Calculated properties

## Li3Al2 (space group R-3m)
optB86b-vdW results
net magnetization: 0.0 Bohr magnetons per atom

## η2-CuAl (space group C2/m)
phonons alone in r²SCAN, at 300 K results
electronic mean free path ℓ at room temperature from r²SCAN, with any spin–orbit coupling correction included: 26.8 nm
resistivity due to electron-phonon scattering at room temperature: 4.79 uOhm cm
expt.: resistivity = 8.7 μΩ cm (295 K)

## Pb2CdTeO6(100) slab (space group C2/c)
r²SCAN results
surface energy σ: 0.7 J/m²

## PbTi2O6 (space group Pbcn)
DD-r²SCANH with spin-orbit coupling results
DD-r2SCANH minimum direct gap minus fundamental gap: 0.09 eV

## Ti4V3(10-17) slab (space group R-3m)
GGA-PBEsol results
work function φ: 4.4 eV

## LiSr2Fe2N3(111) slab (space group C2/c)
r²SCAN results
surface energy σ: 0.8 J/m²

## MgBeTe2 (space group I-42d)
r²SCAN results
formation energy from the elements: -0.7 eV/atom

## GdNiAl (space group P-62m)
r²SCAN results
crystallographic density Dx: 7.35 g/cm3
energy relative to competing phases: 6 meV per atom
cohesive energy: 4.63 eV/atom
total density of states (TDOS) at EF: 0.62 per eV per atom